Calculated properties

* Ca2P2S6 (space group P21/c): r2SCAN meta-GGA crystallographic density Dx 2.50 g cm⁻³, energy relative to competing phases -126 meV atom⁻¹, atomization energy per atom 4.11 eV/atom
* Pd6PtIn (space group C2/m), (001) surface: r2SCAN meta-GGA surface energy γ 1.7 J/m^2
* ZnBeTe2 (space group P-4m2): r2SCAN meta-GGA shear modulus 32 GPa, Young's modulus (Y) 81 GPa
* Zr₄ReO₂₈P₇ (space group P1): HSE06 hybrid DFT computed VBM–CBM gap 2.9 eV
* (100) Ga₂CaO₄ surface (space group Fd3̄m): r2SCAN+rVV10 surface energy γ 0.9 J/m^2
* PdY₃Si₂ (space group Pnma): r2SCAN meta-GGA (remark: the magnetic order is undecided) largest atomic magnetic moment 0.10 μB, magnetization 0.07 T, absolute spin polarisation at the Fermi level 4 %
* YAsS (space group Pnma), (100) surface: r2SCAN+rVV10 VBM depth below vacuum 5.4 eV
* Zn₂MgS₃ (space group Cmc2₁): r2SCAN meta-GGA crystallographic density Dx 3.37 g cm⁻³, energy relative to competing phases 17 meV atom⁻¹, atomization energy per atom 3.45 eV/atom
* Sr (space group Fm3̄m): r2SCAN+rVV10 atomic volume 56 Å3/atom [experiment: volume = 56.32 Å³/atom (diffraction)]
* SrPH (space group Pnma): HSE06 hybrid DFT net magnetic moment μ 0.0 Bohr magnetons per atom
* InSnSe (space group R-3m): r2SCAN+rVV10 incompressibility 33 GPa
* Rh₇Lu (space group Fm3̄m): r2SCAN meta-GGA shear modulus 125 GPa, Young's modulus (Y) 319 GPa